Simulation summary

- orthorhombic Mg3Zn3Ga8(1 1 2) slab (Immm): r²SCAN vacuum work function 4.08 eV
- tetragonal FeCo8(3 0 1) slab (I4/mmm): RPBE (remark: on (301), C next to Co, O to Co and Fe) RPBE energy barrier for dissociative chemisorption of CO(g) 0.91 eV, RPBE activation energy for CO* dissociation 2.32 eV, transition-state energy E_TS for dissociative adsorption of CO with the RPBE functional 0.91 eV, DFT-RPBE energy of side-by-side CO dissociation products -0.54 eV
- CdBe4Te5 (I-4): derived from a search for surface states (r2SCAN) (remark: may differ on a face or cut of like energy) bulk bandgap retention at the surface with a semilocal functional 87 %
- cubic La2Rh6P (Fm-3m): r²SCAN G-modulus 37 GPa, Young modulus 102 GPa
- monoclinic Sc15RuGe32 (Cm): r²SCAN G-modulus 60 GPa, Young modulus 145 GPa
- tetragonal Ta2W(1 0 3) slab (I4/mmm): r²SCAN γ_surf 2.90 J m-2
- MAB phase manganese aluminum boride: r²SCAN volume per atom 9.6 Å^3/atom; vs observed: volume 9.35 Å³/atom (diffraction)
- orthorhombic Na2AgP (Cmcm): r²SCAN compression modulus 35 GPa
- orthorhombic Tl2SnO3 (Pnma): HSE06 computed band-gap energy 1.83 eV
- orthorhombic Li4Ba3Bi4 (Immm): r2SCAN+rVV10 magnetic moment 0.00 μB/atom
- ferroelectric orthorhombic zirconia, La_Zr: the study of a defect (r2SCAN, against HSE06's band edges, with one trapped carrier's self-interaction removed) defect formation energy at mid-gap under the most favorable growth conditions 0.77 eV
- α-ThSi2-type lanthanum disilicide (I41/amd): PBEsol magnetic moment 0.00 μB/atom
- rhombohedral FeCo3Ni3 (R3m): r²SCAN volume per atom 10.8 Å^3/atom
- orthorhombic Hf2CuGe4(1 1 1) slab (Cmcm): r²SCAN vacuum work function 4.31 eV
- Ag2HgSiSe4 (I-42m): HSE06 computed minimum direct band gap 1.00 eV, computed fundamental gap including spin–orbit effects 0.91 eV
- rhombohedral HgTi(BO3)2 (R-3), neutral V_O: r²SCAN vacancy-induced change in total magnetic moment 0.00 μB